Computed values

Crystal  Symmetry  Case  observed  Theory  Theoretical electronic band gap [eV]
Mo3IrRuAl3  P3m1, trigonal  -  -  sX-LDA  0.00
ordered Cd0.25Mg0.75S  R3m, rhombohedral  P = 0.5 GPa  -  HSE12  3.66
ordered ZnS0.5Se0.25Te0.25  Cm, monoclinic  -  -  DFT (PBEsol)  0.90
HfSi4C5  Cm, monoclinic  at the lattice parameters of GeSi4C5  -  DFT (PBEsol)  0.00
La3Tl3S3TeSe2  Cm, monoclinic  -  -  GW (G0W0 from r2SCAN)  2.75
Hf2Co3Al  R-3m, rhombohedral  -  -  MS-B86bl  0.00
Lu2Sc4TaO12  P1, triclinic  -  -  HSE06 hybrid DFT  0.00
Cd2InBiO6  R3, rhombohedral  -  -  HSE06 hybrid DFT  1.44
V2CuC  R-3m, rhombohedral  at the lattice parameters of V2RhC  -  DFT (PBEsol)  0.00
ZnAl2SeTe3  P1  -0.75% uniaxial strain along [001]  -  RS-DDH  2.54
LaCuGe  P-6m2, hexagonal  -  -  HSE06 hybrid DFT  0.00
KMgBi  P4/nmm, tetragonal  -  band gap = 0.02 eV (single crystal, 5.2 K, scanning tunnelling spectroscopy)  HSE06 hybrid DFT  0.96
CuPt  Pmma, orthorhombic  -  -  HSE06 hybrid DFT  0.00
wurtzite MgSe  P63mc  -  MgSe (zinc blende, F-43m): band gap = 4.05 eV (300 K)  evGW@r2SCAN  4.37
K2PbGeBr6  R3, rhombohedral  P = 3 GPa  -  GLLB-SC  3.09
Ti4Ni3  P6/mmm, hexagonal  -  -  HSEsol+SOC  0.00